When ZrPt3 (I4/mmm) is calculated with r2SCAN, the average volume per atom is 16 Å³/atom. In the lab, ZrPt3 (Pm-3m) shows a volume of 15.88 Å³/atom (diffraction). When BaAgIn6 (P4/mmm) is calculated with SOGGA, the heat of formation is -0.3 eV/atom. When CsCl-type USb is calculated with r2SCAN, the heat of formation is -0.6 eV/atom. Measurements on USb (Fm-3m) find a formation enthalpy of -139 kJ/mol, or -0.718 eV/atom (298.15 K, direct reaction calorimetry). We ran r2SCAN on Cd2As2O7 (P-1) (on the lattice of Mg2As2O7) and found that its avg. NN distance rNN is 1.751 angstrom and its average distance from the Cd site to the atoms in its nearest-neighbour shell is 2.233 angstrom.